{"formula": "Si₂O₃ClF", "sg": "R3m", "xc": "r2SCAN+rVV10", "calculated offset of the lowest direct gap above the band gap E_g in a free-standing single layer [eV]": 0.04, "monolayer ionization potential [eV]": 8.66, "work function difference ΔΦ between the two faces of a free-standing layer [eV]": 0.54, "calculated ΔE_g (free-standing 1L − bulk) [eV]": 0.56, "total magnetic moment per area of an isolated single layer [μB per nm²]": 0}
{"formula": "TiHg", "sg": "P4/mmm", "xc": "DFT-PBE", "ρ [g/cc]": 10.91, "energy above the lowest-energy combination of other phases [meV per atom]": 42, "crystal binding energy relative to isolated atoms [eV atom⁻¹]": 2.76, "total DOS at the Fermi energy [per eV per atom]": 0.74}
{"formula": "LiCaGe₂", "sg": "Pnma", "xc": "DFT-PBE", "ρ [g/cc]": 3.74, "energy above the lowest-energy combination of other phases [meV per atom]": -13, "crystal binding energy relative to isolated atoms [eV atom⁻¹]": 3.26, "total DOS at the Fermi energy [per eV per atom]": 0.34}
{"formula": "Cs₂NaSbSe₄", "sg": "Fddd", "xc": "r2SCAN+rVV10", "formation enthalpy [eV atom⁻¹]": -0.94}
{"formula": "Li₂Cu₂HfS₄", "sg": "Pma2", "xc": "DFT-PBE", "ρ [g/cc]": 4.00, "crystal binding energy relative to isolated atoms [eV atom⁻¹]": 4.21}
{"formula": "Ir₂OSe₂", "sg": "Pbcn", "xc": "r2SCAN+rVV10", "net magnetic moment μ [μB per atom]": 0.00}
{"formula": "Cs₃ICl₂", "sg": "P4/mmm", "xc": "r2SCAN+rVV10", "net magnetic moment μ [μB per atom]": 0.00}
{"formula": "NaBaFeH₇", "sg": "P4̄2₁m", "case": "no spin", "xc": "DFT-r2SCAN", "ρ [g/cc]": 3.38, "crystal binding energy relative to isolated atoms [eV atom⁻¹]": 2.73}
{"formula": "(H₃O)SiH₃F₂", "sg": "P1", "xc": "r2SCAN+D3", "net magnetic moment μ [μB per atom]": 0.00}
{"formula": "Y₂GeI₂", "sg": "P3̄m1", "xc": "r2SCAN+D4", "ρ [g/cc]": 5.06, "energy above the lowest-energy combination of other phases [meV per atom]": -58}
{"formula": "Sc₂O₂ClF", "sg": "Pmmn", "xc": "HSE06+D3", "calculated band gap [eV]": 6.05}
{"formula": "UPtAs", "sg": "P63/mmc", "xc": "DFT-r2SCAN", "average volume per atom [Å3/atom]": 21.2}
{"formula": "InCl", "sg": "Pnma", "xc": "DD-r2SCANH with spin-orbit coupling", "calculated band gap [eV]": 2.08}
{"formula": "GdLuMn₂I", "sg": "P6₃mc", "xc": "r2SCAN+rVV10", "net magnetic moment μ [μB per atom]": 0.00}
{"formula": "NaNd2RuO6", "sg": "P21/c", "xc": "DFT-r2SCAN", "largest altermagnetic splitting between spin-up and spin-down bands [eV]": 0.12, "mean altermagnetic band splitting [eV]": 0.020, "E(lowest non-altermagnetic order) − E(lowest altermagnetic order) [meV per magnetic atom]": 0.5}
{"formula": "Cs₂MgVF₆", "sg": "Fm3̄m", "xc": "r2SCAN+U", "formation enthalpy [eV atom⁻¹]": -3.26}
{"formula": "LuYCl6", "sg": "C2", "xc": "r2SCAN+rVV10", "formation enthalpy [eV atom⁻¹]": -2.65}
{"formula": "CaTmNiGe3", "sg": "P6/mmm", "xc": "DFT-r2SCAN", "ρ [g/cc]": 6.76, "energy above the lowest-energy combination of other phases [meV per atom]": 20, "total DOS at the Fermi energy [per eV per atom]": 0.32}
{"formula": "Cs₂Ag₂ZrTe₄", "sg": "C222", "xc": "DFT-r2SCAN", "average volume per atom [Å3/atom]": 37.6, "measured": "volume 35.74 Å³/atom (diffraction)"}
{"formula": "Pb₂ZnF₆", "sg": "P2₁/c", "xc": "DFT-HSE06", "net magnetic moment μ [μB per atom]": 0.00}
{"formula": "CeZr₂GeO₈", "sg": "I4̄2m", "xc": "DFT-HSE06", "calculated band gap [eV]": 3.49}
{"formula": "pyrite-type NiS₂", "sg": "Pa3̄", "xc": "r2SCAN+rVV10", "ρ [g/cc]": 4.48, "energy above the lowest-energy combination of other phases [meV per atom]": -62, "crystal binding energy relative to isolated atoms [eV atom⁻¹]": 4.15, "measured": "density 4.435 g/cm³ (vaesite, 298 K, X-ray cell volume)"}
{"formula": "Na₂TiF₆", "sg": "Fddd", "xc": "DFT-HSE06", "calculated minimum vertical gap between the valence and conduction bands [eV]": 6.92}
{"formula": "Tl₂BaSnTe₄", "sg": "I4̄2m", "xc": "DFT-HSE06", "calculated minimum vertical gap between the valence and conduction bands [eV]": 1.00}